Calculated properties

Compound; Symmetry; Method; Result; experiment
fcc copper; -; DFT (PBEsol); lattice parameter a 3.563 Å; a = 3.61 Å (fcc, 298 K)
Na2O12Se4Zn3; #15; vdW-DF2; "lattice parameter a 12.511 Å; lattice parameter b 6.814 Å; cell length c 15.192 Å; beta 90.63 deg"; -
InSb2S4Cl; C2/m; DFT (PBE); "lattice parameter a 20.562 Å; lattice parameter b 3.895 Å; cell length c 12.007 Å; beta 120.05 deg"; a = 19.877, b = 3.852, c = 11.484 Å (293 K, X-ray diffraction, on the paper's own axes)
β-cobalt monoaluminide; -; B3LYP; lattice parameter a 2.870 Å; a = 2.86 Å (CsCl type)